Formula; Space group; System; experiment; Method; Remark; Mean atomic volume [Å³ per atom]
CrVO4-type PVO4; -; -; volume = 10.65 Å³/atom (diffraction); DFT-PBE; not the ground state; 11.1
MoSSe; P63mc; +1.5% (0001) biaxial strain; -; GFN1-xTB (tight binding); doubtful: it relaxed to a cell whose proportions differ from the given one's by over 8%; 19.4
WHf2SiO8; Pm; -; -; DFT-PBEsol; -; 10.9
HP3-silicon(IV) sulfide; -; -; volume = 21.34 Å³/atom (diffraction); PET-OMat-S+D3(BJ) (machine-learned potential); -; 21.3
hexagonal cadmium(II) telluride; P63mc; -; CdTe (F-43m): volume = 34.01 Å³/atom (diffraction); Stillinger-Weber (force field); -; 34.0
CuCo6; R-3m; -; -; DFT-PBEsol; -; 10.5
Ca5As3H; P63/mcm; +1% (0001) biaxial strain; -; DFT-PBEsol; -; 22.5
WP (tungsten monophosphide); P63/mmc; -; WP (Pnma): volume = 14.39 Å³/atom (diffraction); DFT-r2SCAN; -; 14.5
ZrTaCN; P3m1; -2.4% [1-100] uniaxial strain; -; r2SCAN+D3(BJ)-ATM; -; 11.7
PbFCl-type zirconium oxide sulfide; -; -1.5% (001) biaxial strain; unstrained ZrOS (P213): volume = 15.40 Å³/atom (diffraction); DFT-PBE; -; 13.6
WTiBa2O6; P4/mmm; -; -; SevenNet-l3i5 (machine-learned potential); -; 13.9
TiTaAl6; P4/mmm; -; -; DFT-PBE; -; 16.0
Ru3Co2Ni; Cmmm; -; -; PET-OMat-S (machine-learned potential); -; 12.3
AuCo4In3; P-6m2; at 5 GPa; -; SevenNet-l3i5 (machine-learned potential); doubtful: it relaxed to a cell whose proportions differ from the given one's by over 8%; 16.4
L12-ordered PtFe3; -; -2.4% (001) biaxial strain; unstrained PtFe3 (Pm-3m): volume = 12.97 Å³/atom (diffraction); DFT-PBEsol; -; 12.4
WTa2CN2; Amm2; -; -; DFT-PBE; -; 11.5